Calculated properties

CoAu4 (space group P-1) by PBEsol → formation energy 0.16 eV/atom
cubic intermetallic CuPt7 (space group Fm-3m) by PET-OMat-S (machine-learned potential) → formation energy -0.07 eV/atom
tetragonal intermetallic Fe4Co3Pd (space group P4/mmm) by PET-OMat-S (machine-learned potential) → formation energy 0.00 eV/atom
SiSn (space group Fm-3m) by revTPSS (remark: doubtful: it includes the strain energy of another functional's geometry) → formation energy 0.25 eV/atom
rhombohedral lithium vanadium niobium oxide (Li2VNbO6) (space group R-3) by PBE → formation energy -2.37 eV/atom
orthorhombic VAsF (space group Cmmm) by r2SCAN+D3(BJ) (remark: not the ground state; doubtful: it includes the strain energy of another functional's geometry) → formation energy -1.44 eV/atom
L12 VPt3 by SCAN → formation energy -0.64 eV/atom [expt.: VPt3 (I4/mmm): formation enthalpy -110 kJ/mol (direct synthesis calorimetry at 1473 K)]
EuNi2GaSi (space group I4mm) by PBE → formation energy -0.59 eV/atom
trigonal Re2SeTe3 (space group P3m1) by PET-OMat-S (machine-learned potential) (remark: doubtful: it includes the strain energy of another functional's geometry) → formation energy 0.12 eV/atom
trigonal magnesium zinc sulfide (MgZn2S3) (space group P3m1) by PBE → formation energy -1.00 eV/atom
orthorhombic In4PAs3 (space group Cmm2) by PBE → formation energy -0.24 eV/atom
monoclinic copper chromium nickel oxide (Cu4Cr3NiO8) (space group C2/m) by PBE+U → formation energy -1.42 eV/atom
InGa2AlS6 (space group R3) by SevenNet-l3i5 (machine-learned potential) → formation energy -0.61 eV/atom
orthorhombic intermetallic NiIn3 (space group Immm) by PBEsol → formation energy -0.05 eV/atom
monoclinic palladium nickel platinum silicide (Pd2Ni2PtSi3) (space group Pm) by WC (remark: doubtful: it includes the strain energy of another functional's geometry) → formation energy -0.43 eV/atom
hexagonal zirconium nitride (ZrN) (space group P-6m2) by PBEsol → formation energy -1.57 eV/atom [expt.: ZrN (Fm-3m): formation enthalpy -87 kcal/mol (298 K)]